Crystal & Space group & Case & Theory & Remark & Result & lab value \\
\hline
Mg3Au2Zn & P4/mmm & - & v2-sregTM & - & density of states N(E) averaged over approximately E$_{F}$ ± 0.2 eV 0.280 states/eV per atom & - \\
B$_{4}$MoSi & P6/mmm & - & r2SCAN meta-GGA & - & density of states N(E) averaged over approximately E$_{F}$ ± 0.2 eV 0.474 states/eV per atom; polarization-averaged intraband plasma energy 6.594 eV; intraband plasma frequency ω$_{p}$ (E ∥ ab) 6.974 eV; Drude plasma energy ħω_p along the c axis 5.759 eV; product of resistivity and electron mean free path, averaged over directions 7.039 10⁻¹⁶ Ω m²; resistivity–mean free path product in the basal plane 6.420 10⁻¹⁶ Ω m² & - \\
GaInPSb & Pmn2$_{1}$ & cell parameters taken from InGaAsSb & HSE06 hybrid DFT & - & density of states N(E) averaged over approximately E$_{F}$ ± 0.2 eV 0.014 states/eV per atom & - \\
Al$_{4}$AsSb$_{3}$ & R$\bar{3}$m & 6 GPa & DFT-LDA & - & density of states N(E) averaged over approximately E$_{F}$ ± 0.2 eV 0.376 states/eV per atom & - \\
hexagonal diamond Sn & P63/mmc & -1.5% biaxial strain in the (0001) plane, other dimensions held & GGA-PBEsol & - & density of states N(E) averaged over approximately E$_{F}$ ± 0.2 eV 0.057 states/eV per atom; strain energy 6.314 meV atom⁻¹; average in-plane normal stress (+ tensile, − compressive) -1.704 GPa & - \\
AgAl & P4mm & - & HSE06 hybrid DFT & - & density of states N(E) averaged over approximately E$_{F}$ ± 0.2 eV 0.292 states/eV per atom & - \\
Si$_{2}$V & Fddd & -1.5% (100) biaxial strain, out-of-plane dimension fixed & r2SCAN+rVV10 & - & density of states N(E) averaged over approximately E$_{F}$ ± 0.2 eV 0.429 states/eV per atom; strain energy 8.831 meV atom⁻¹; average in-plane normal stress (+ tensile, − compressive) -7.885 GPa & - \\
AgRuVZn & F$\bar{4}$3m & - & HSE06 hybrid DFT & - & density of states N(E) averaged over approximately E$_{F}$ ± 0.2 eV 0.192 states/eV per atom; degree of spin polarisation around E$_{F}$ -38.94 %; maximum site-projected spin moment 2.043 μB & - \\
L12 GeMn$_{3}$ & Pm$\bar{3}$m & under uniaxial strain of +2.4% in the [001] direction, other dimensions fixed & HSE06 hybrid DFT & - & density of states N(E) averaged over approximately E$_{F}$ ± 0.2 eV 0.567 states/eV per atom; degree of spin polarisation around E$_{F}$ -52.47 %; maximum site-projected spin moment 4.363 μB & unstrained GeMn3 (Pm-3m): ordered moment 0.87 μB (powder, for Mn, saturation magnetisation per Mn) \\
Mo$_{2}$NbSe$_{2}$Te$_{4}$ & P3m1 & 4.5 GPa & HSE06 hybrid DFT & - & density of states N(E) averaged over approximately E$_{F}$ ± 0.2 eV 0.324 states/eV per atom & - \\
FeGa$_{5}$Hf & P4/mmm & uniaxially strained by -2.4% along [100] & LAK & - & density of states N(E) averaged over approximately E$_{F}$ ± 0.2 eV 0.307 states/eV per atom & - \\
BHfNNb & R3m & cell parameters taken from HfNbCN & r2SCAN meta-GGA & - & density of states N(E) averaged over approximately E$_{F}$ ± 0.2 eV 0.337 states/eV per atom; Fermi velocity averaged over the Fermi surface 6.011 10⁵ m/s; polarization-averaged intraband plasma energy 5.616 eV; intraband plasma frequency ω$_{p}$ (E ∥ ab) 5.703 eV; Drude plasma energy ħω_p along the c axis 5.440 eV; product of resistivity and electron mean free path, averaged over directions 10.15 10⁻¹⁶ Ω m² & - \\
Zr2VAlN2 & Imm2 & on the lattice of Ti2VAlN2 & HSE06 hybrid DFT & doubtful: the average over energy may be far from the value at the Fermi level itself, and can even change the other way & density of states N(E) averaged over approximately E$_{F}$ ± 0.2 eV 0.412 states/eV per atom & - \\
NbP$_{2}$Ti & P$\bar{3}$m1 & cell parameters taken from TiWP$_{2}$ & PBEsol+SOC & - & density of states N(E) averaged over approximately E$_{F}$ ± 0.2 eV 0.639 states/eV per atom; Fermi velocity averaged over the Fermi surface 3.451 10⁵ m/s & - \\
TaRhPtPd & I-4m2 & - & HISS & - & density of states N(E) averaged over approximately E$_{F}$ ± 0.2 eV 0.364 states/eV per atom; Fermi velocity averaged over the Fermi surface 6.238 10⁵ m/s & - \\
GeSbTe$_{3}$ & R3m & under uniaxial strain of -2.4% in the [1$\bar{1}$00] direction, other dimensions fixed & rVV10 & - & density of states N(E) averaged over approximately E$_{F}$ ± 0.2 eV 0.576 states/eV per atom; strain energy 3.320 meV atom⁻¹; uniaxial stress σ (positive in tension) -1.488 GPa & - \\
Mg2Pd & I4/mmm & - & GGA-PBEsol & - & density of states N(E) averaged over approximately E$_{F}$ ± 0.2 eV 0.369 states/eV per atom; Fermi velocity averaged over the Fermi surface 8.621 10⁵ m/s; polarization-averaged intraband plasma energy 7.078 eV; intraband plasma frequency ω$_{p}$ (E ∥ ab) 7.284 eV; Drude plasma energy ħω_p along the c axis 6.647 eV; product of resistivity and electron mean free path, averaged over directions 9.826 10⁻¹⁶ Ω m² & - \\
CuGeP2 & I-42d & -1% biaxial strain in the (001) plane & r2SCAN meta-GGA & - & density of states N(E) averaged over approximately E$_{F}$ ± 0.2 eV 0.484 states/eV per atom; strain energy 1.188 meV atom⁻¹; average in-plane normal stress (+ tensile, − compressive) -1.022 GPa & - \\
OY$_{3}$Zr & Pm$\bar{3}$m & - & AM05 & - & density of states N(E) averaged over approximately E$_{F}$ ± 0.2 eV 1.255 states/eV per atom & - \\
SrMg2In2 & I4/mmm & - & HSE06 hybrid DFT & - & density of states N(E) averaged over approximately E$_{F}$ ± 0.2 eV 0.395 states/eV per atom & - \\
CuPdTiY & F$\bar{4}$3m & - & HISS & - & density of states N(E) averaged over approximately E$_{F}$ ± 0.2 eV 0.495 states/eV per atom; degree of spin polarisation around E$_{F}$ -0.27 %; maximum site-projected spin moment 1.652 μB & - \\
As$_{4}$BeHgPb$_{2}$ & I$\bar{4}$2m & cell parameters taken from BeHgSn$_{2}$As$_{4}$ & HSEsol & - & density of states N(E) averaged over approximately E$_{F}$ ± 0.2 eV 0.041 states/eV per atom & - \\
B$_{2}$NbRe & Amm2 & - & r2SCAN+rVV10 & - & density of states N(E) averaged over approximately E$_{F}$ ± 0.2 eV 0.404 states/eV per atom; Fermi velocity averaged over the Fermi surface 6.147 10⁵ m/s & - \\
CaAuHg3 & I4mm & - & DFT-LDA & - & density of states N(E) averaged over approximately E$_{F}$ ± 0.2 eV 0.454 states/eV per atom & - \\